Simulation summary

| formula | space group | case | theory | remark | result | experiment |
|---|---|---|---|---|---|---|
| Hf2ZrNbO8 | Pmm2, no. 25 | +2.4% uniaxial strain along [001], other dimensions held | PBEsol | doubtful | DOS within ~0.4 eV of E_F 0.260 states/eV per atom | - |
| MnFe2Ni9 | Cmmm | -1.5% biaxial strain in the (100) plane | PET-OMat-S (machine-learned potential) | - | volume 10.9 A^3/atom | - |
| 14H-SiC | P3m1, no. 156 | +3% biaxial strain in the (0001) plane | PBE | - | volume 11.1 A^3/atom | unstrained SiC (P3m1): volume = 10.35 Å³/atom (diffraction) |
| Ge3SiO8 | C2/m, no. 12 | -0.8% uniaxial strain along [100] | GW (G₀W₀@PBE) | - | calculated band-gap energy 4.63 eV | - |
| anti-CdCl2-type Cs2O | - | -3.6% biaxial strain in the (0001) plane, other dimensions held | PBE | - | electron effective mass 0.49 mₑ | - |
| LiYZn6P5 | I4mm, no. 107 | at 1 GPa | PBE+D3(BJ) | - | a-axis lattice constant 3.789 Å; c 30.68 Å; mass per unit volume 4.849 g cm⁻³; mean nearest-neighbour distance 2.512 Å; minimum distance from P to its nearest neighbors 2.357 Å; longest P bond length in the first coordination shell 2.563 Å | - |
| IrNi2Cu | P4/mmm, no. 123 | - | PBE | - | calculated band-gap energy 0.00 eV | - |
| Zr2GeSiS8 | Pmmm, no. 47 | - | revPBE | - | calculated band-gap energy 0.00 eV | - |
| TaNb2AsO10 | Amm2, no. 38 | - | PBE | - | volume 16.3 A^3/atom | - |
| Mo2SSe3 | - | ultrathin sheet, +1.5% biaxial strain in its plane | PBEsol | - | calculated band-gap energy 1.47 eV | - |
| HfWS3Se | P3m1, no. 156 | - | PBE+D3(BJ) | - | formation enthalpy -1.07 eV/atom | - |
| SrGeMoO6 | P312, no. 149 | - | rVV10 | - | hole conductivity effective mass (directional harmonic mean) 2.410 mₑ | - |